First-principles data

According to DFT-r2SCAN, V2CS (R-3m) has an interband ε2 (3 eV) of 11 and an interband ε2 (5 eV) of 13. At the r2SCAN+rVV10 level, CrTe2 (Cmce) shows a unscreened plasma energy of free electrons of 3.86 eV, a least unscreened plasma energy over polarisations of 2.92 eV, a lowest plasmon of 17.70 eV, a sunlight absorbed by an opaque piece of 56 %, a daylight through a 10 nm film of 40 % and a width of hyperbolic range of 0.00 eV. At the DFT-r2SCAN level, cubic perovskite RuSrO3 shows a unscreened plasma energy of free electrons of 4.11 eV, a lowest plasmon of 1.65 eV, a width of clear window above plasmon of 0.66 eV, a sunlight absorbed by an opaque piece of 56 %, a daylight through a 10 nm film of 87 % and a mean interband ε2 from 800 to 2500 nm of 0.74. As measured, RuSrO3 (Pnma) has a plasma energy of 3.41 eV (film, Drude-Lorentz fit to ellipsometry). At the DFT-r2SCAN level, IrY2P (Amm2) shows a colour CIELAB (L*) of 76, a colour CIELAB (a*) of -2, a colour CIELAB (b*) of 1 and a colour CIELAB (C*) of 2. At the r2SCAN+U level, BaErMn2O5 (P4/nmm) shows a field gradient Vzz (Ba) of 11.8 ×10²¹ V/m², a field gradient's asymmetry (Ba) of 0.00, a quadrupole coupling size (Ba) of 67.3 MHz and a highest NQR line (Ba) of 33.7 MHz. At the r2SCAN+U level, CeFr3F7 (Cm) shows a mean Bader basin volume (Fr) of 41.7 Å³, a mean Bader basin volume (Ce) of 15.4 Å³ and a mean Bader basin volume (F) of 17.3 Å³. According to DFT-r2SCAN, Np2RhRbS4 (Cmcm) has a formation energy of -1.67 eV/atom. According to r2SCAN+rVV10, NbAg2KBr8 (P-1) has a field gradient Vzz (Nb) of 4.52 ×10²¹ V/m², a field gradient's asymmetry (Nb) of 0.22, a quadrupole coupling size (Nb) of 35.0 MHz and a highest NQR line (Nb) of 5.81 MHz. At the GW (G₀W₀@r2SCAN) level, PdAg2P2O7 (C2/c) shows a calculated least direct gap of 3.73 eV, a quasiparticle weight at valence top of 0.74, a quasiparticle weight at conduction bottom of 0.74, a calculated band gap with spin-orbit coupling of 3.67 eV and a calculated least direct gap with spin-orbit coupling of 3.68 eV. At the DFT-r2SCAN level, IrCo8 (I4/mmm) shows a log moment slope with log volume of 0.46 and a hydrostatic bulk modulus of 209 GPa. At the r2SCAN+U+rVV10 level, Cr(NH3)2HP2O7·3H2O (P-1) shows a field gradient Vzz (Cr) of -2.65 ×10²¹ V/m², a field gradient's asymmetry (Cr) of 0.83, a quadrupole coupling size (Cr) of 9.61 MHz and a highest NQR line (Cr) of 5.33 MHz. At the DFT-r2SCAN level, GaZn2Pt2 (P-3m1) shows a plasma frequency of 6.84 eV, a rms Fermi velocity of 8.63 ×10⁵ m/s, a resistivity times mean free path of 9.56 ×10⁻¹⁶ Ω m², a lowest plasma frequency of 5.89 eV, a highest plasma frequency of 7.27 eV and a resistivity times mean free path along best axis of 8.54 ×10⁻¹⁶ Ω m². According to DFT-r2SCAN, Ga10PtSr2 (I4/mmm) has a unscreened plasma energy of free electrons of 4.77 eV, a least unscreened plasma energy over polarisations of 3.04 eV, a lowest plasmon of 13.45 eV, a sunlight absorbed by an opaque piece of 37 %, a daylight through a 10 nm film of 20 % and a width of hyperbolic range of 0.00 eV. At the r2SCAN+rVV10 level, LiCs2HSe (Amm2) shows a mean electron effective mass of 0.72 m_e. According to r2SCAN+rVV10, NbTlCl6 (C2/c) has a hole mass (at 2° from a) of 3.6 m_e, a hole mass (at 2° from the normal to the ab plane) of 7.7 m_e and a hole mass (along b) of 9.3 m_e. At the DFT-r2SCAN level, W4B3 (C2/m) shows a states at Fermi level with spin-orbit coupling of 0.44 per eV per atom and a cohesive energy with spin-orbit coupling of 7.20 eV/atom. According to DFT-r2SCAN, ZnCu4Ir (Cmmm) (remark: metallic, and in good metals electrons carry most of the heat) has a bulk over shear modulus of 3.07, a longitudinal sound speed of 4.77 km/s, a transverse sound speed of 2.27 km/s, a mean sound speed of 2.56 km/s, a Debye temperature of 330 K and a minimum lattice thermal conductivity of 0.97 W/(m K). At the DFT-r2SCAN level, PdLaCaSi3 (Fmmm) shows a states at the Fermi level per eV per atom of its element (Ca 3d) of 0.15, a states at the Fermi level per eV per atom of its element (La 5d) of 0.27, a states at the Fermi level per eV per atom of its element (La 4f) of 0.045, a states at the Fermi level per eV per atom of its element (Pd 4d) of 0.062 and a states at the Fermi level per eV per atom of its element (Si 3p) of 0.16. At the DFT-r2SCAN level, Ga6IrCo5 (Cmmm) shows an electrons per atom (filled shells, Ga 4p) of 2.3 and a band centre from the Fermi level (filled shells, Ga 4p) of -4.71 eV. According to DFT-r2SCAN, AlIn4Zn3Sr2 (P-4m2) has an interband ε2 (0.5 eV) of 45, an interband ε2 (0.75 eV) of 23, an interband ε2 (1 eV) of 12, an interband ε2 (1.25 eV) of 12, an interband ε2 (1.5 eV) of 18 and an interband ε2 (2 eV) of 24. At the DFT-r2SCAN level, AlMn3Ta2 (P6_3/mmc) shows a nearest neighbours (Mn–Mn) of 2.39 Å, a nearest neighbours (Mn–Al) of 2.52 Å and a nearest neighbours (Ta–Mn) of 2.89 Å. According to DFT-r2SCAN, Sn2Pd3Sc (Cmmm) has a unscreened plasma energy of free electrons of 4.33 eV, a least unscreened plasma energy over polarisations of 3.36 eV, a lowest plasmon of 12.82 eV, a plasmonic quality −ε1/ε2 at 633 nm of 0.23, a sunlight absorbed by an opaque piece of 38 % and a daylight through a 10 nm film of 30 %. At the DFT-r2SCAN level, RuBiO4 (C2/c) shows a gap slope with pressure of -30.0 meV/GPa, a calculated gap slope with log volume of 2.73 eV, a calculated least direct gap slope with log volume of 1.28 eV, a log moment slope with log volume of -0.02 and a hydrostatic bulk modulus of 90.8 GPa. According to DFT-r2SCAN, Heusler SnCrRu2 has a shear modulus of 128 GPa, a Young's modulus of 323 GPa, a Poisson ratio of 0.26, a density of 10.4 g/cm³, a hydrostatic bulk modulus of 220 GPa and a universal anisotropy index of 0.14.